When NiAlO3 [#148] is calculated with PET-OMat-S (machine-learned potential), the elastic stiffness coefficient c11 is 289.6 GPa, the elastic stiffness coefficient c12 is 155.4 GPa, the elastic stiffness coefficient c13 is 105.9 GPa, the elastic stiffness coefficient c33 is 277.9 GPa, the elastic stiffness coefficient c44 is 24.41 GPa and the highest Γ-point phonon frequency of the simulation cell is 639.0 cm-1.

When Mg2SnPbO4 [#107] is calculated with PBE+D3(BJ) (remark: doubtful: the cell is unstable against strain in DFT), the elastic stiffness coefficient c11 is 184.8 GPa, the elastic stiffness coefficient c12 is 7.28 GPa, the elastic stiffness coefficient c13 is 12.81 GPa, the elastic stiffness coefficient c33 is 17.52 GPa and the elastic stiffness coefficient c44 is -34.80 GPa.

We ran GGA-PBEsol on PdNi2 [P-3m1] and found that its elastic stiffness coefficient c11 is 343.2 GPa, its elastic stiffness coefficient c12 is 153.3 GPa, its elastic stiffness coefficient c13 is 132.4 GPa, its elastic stiffness coefficient c33 is 365.2 GPa and its elastic stiffness coefficient c44 is 81.65 GPa.

We ran PET-OMAD-S (machine-learned potential) on Hf3As2S3 [#189] (remark: doubtful: the cell is unstable against strain in DFT) and found that its elastic stiffness coefficient c11 is 230.2 GPa, its elastic stiffness coefficient c12 is 99.17 GPa, its elastic stiffness coefficient c13 is 33.08 GPa, its elastic stiffness coefficient c33 is 141.2 GPa and its elastic stiffness coefficient c44 is -1.95 GPa.

We ran EAM (force field) on TaNiAl2 [#119] (remark: doubtful: it relaxed to a cell whose proportions differ from the given one's by over 8%) and found that its elastic stiffness coefficient c11 is 112.4 GPa, its elastic stiffness coefficient c12 is 144.9 GPa, its elastic stiffness coefficient c13 is 128.5 GPa, its elastic stiffness coefficient c33 is 157.6 GPa and its elastic stiffness coefficient c44 is 64.26 GPa.

When Rb2KAsCl6 [#225] is calculated with SevenNet-l3i5+D3(BJ) (machine-learned potential), the elastic stiffness coefficient c11 is 47.91 GPa, the elastic stiffness coefficient c12 is 5.59 GPa, the elastic stiffness coefficient c44 is -3.04 GPa and the highest Γ-point phonon frequency of the simulation cell is 278.9 cm-1.

When Hf3P2S3 [#189] is calculated with PET-OMAD-S (machine-learned potential) (remark: doubtful: the cell is unstable against strain in DFT), the elastic stiffness coefficient c11 is 245.3 GPa, the elastic stiffness coefficient c12 is 109.1 GPa, the elastic stiffness coefficient c13 is 36.60 GPa, the elastic stiffness coefficient c33 is 147.3 GPa and the elastic stiffness coefficient c44 is -571.0 GPa.

We ran SevenNet-0 (machine-learned potential) on BaGeO3 [#194] and found that its elastic stiffness coefficient c11 is 121.3 GPa, its elastic stiffness coefficient c12 is 51.54 GPa, its elastic stiffness coefficient c13 is 25.04 GPa, its elastic stiffness coefficient c33 is 285.3 GPa, its elastic stiffness coefficient c44 is -2.82 GPa and its highest Γ-point phonon frequency of the simulation cell is 623.5 cm-1.

We ran GGA-PBEsol on CrAu3 [#221] and found that its elastic stiffness coefficient c11 is 194.3 GPa, its elastic stiffness coefficient c12 is 156.2 GPa, its elastic stiffness coefficient c44 is 43.82 GPa, its Poisson's ratio from the Hill-averaged bulk and shear moduli is 0.413, its polycrystalline longitudinal elastic wave velocity v_l is 3.611 km s⁻¹ and its aggregate shear-wave velocity V_S is 1.393 km s⁻¹.

When PbSnSTe [#160] is calculated with GGA-PBE (remark: doubtful: the cell is unstable against strain in DFT), the elastic stiffness coefficient c11 is 64.46 GPa, the elastic stiffness coefficient c12 is 29.64 GPa, the elastic stiffness coefficient c13 is 22.33 GPa, the elastic stiffness coefficient c33 is 39.92 GPa and the elastic stiffness coefficient c44 is -4.95 GPa.

We ran PET-OMat-S (machine-learned potential) on CuFeOSe [#156] (remark: not the ground state) and found that its elastic stiffness coefficient c11 is 61.81 GPa, its elastic stiffness coefficient c12 is 125.4 GPa, its elastic stiffness coefficient c13 is 57.93 GPa, its elastic stiffness coefficient c33 is 120.8 GPa and its elastic stiffness coefficient c44 is 12.79 GPa.

When KLiTa2O6 [#146] is calculated with SevenNet-0 (machine-learned potential), the elastic stiffness coefficient c11 is 100.0 GPa, the elastic stiffness coefficient c12 is 77.01 GPa, the elastic stiffness coefficient c13 is 39.01 GPa, the elastic stiffness coefficient c33 is 201.1 GPa and the elastic stiffness coefficient c44 is -452.8 GPa.

We ran PET-OMAD-S (machine-learned potential) on Ti2GaAs3 [P-6m2] and found that its elastic stiffness coefficient c11 is 122.0 GPa, its elastic stiffness coefficient c12 is 44.43 GPa, its elastic stiffness coefficient c13 is 77.73 GPa, its elastic stiffness coefficient c33 is 104.6 GPa and its elastic stiffness coefficient c44 is -18.49 GPa.

When HgTe [#216] is calculated with r²SCAN, the elastic stiffness coefficient c11 is 47.87 GPa and the elastic stiffness coefficient c12 is 36.23 GPa. As measured, HgTe (F-43m) has a C11 of 54.8 GPa (zincblende, 290 K) and a C12 of 41.5 GPa.

We ran PET-OMat-S (machine-learned potential) on Ag5W3 [Im-3m] and found that its elastic stiffness coefficient c11 is 127.2 GPa, its elastic stiffness coefficient c12 is 175.4 GPa, its elastic stiffness coefficient c44 is 98.39 GPa and its highest Γ-point phonon frequency of the simulation cell is 182.6 cm-1.

When Na2TaNbS6 [R3] is calculated with MACE-MPA-0 (machine-learned potential), the elastic stiffness coefficient c11 is 76.81 GPa, the elastic stiffness coefficient c12 is 48.75 GPa, the elastic stiffness coefficient c13 is 32.58 GPa, the elastic stiffness coefficient c33 is 63.77 GPa, the elastic stiffness coefficient c44 is -4.46 GPa and the highest Γ-point phonon frequency of the simulation cell is 445.5 cm-1.